DFT results

1. CrSiTeS2, sheet: rSCAN (remark: not the ground state) maximum local spin moment 3.145 μ_B
2. orthorhombic CrVO4 (Cmcm): PBE maximum local spin moment 2.302 μ_B; vs experiment: ordered moment = 2.1 μB (powder, for Cr, 4.2 K, low-resolution neutron diffraction)
3. orthorhombic MnSeO₃ (#62), (100) surface plane, 12.0 Å thick film: PBEsol (remark: not the ground state) maximum local spin moment 3.996 μ_B
4. tetragonal HfO₂, substitutional niobium impurity at the hafnium site, -2% biaxial strain in the (001) plane, 1/8 doping: PBEsol (remark: doubtful) maximum local spin moment 0.453 μ_B
5. tetragonal PbTiO3 (P4mm), N substituting for O (2-fold site), 1 in 18: PBE (remark: doubtful) maximum local spin moment 0.522 μ_B
6. orthorhombic ordered Ge₀.₅Si₀.₅O₂ (#20), substitutional indium impurity at the germanium site, on 1 of 4 sublattice sites: PBEsol maximum local spin moment 0.157 μ_B
7. wolframite-type WNiO₄, (001) surface plane, 4.9 Å thick film: PBEsol maximum local spin moment 1.512 μ_B
8. CrOCl, substitutional nickel impurity at the chromium site in a sheet, on 1 of 8 sublattice sites: r2SCAN maximum local spin moment 2.360 μ_B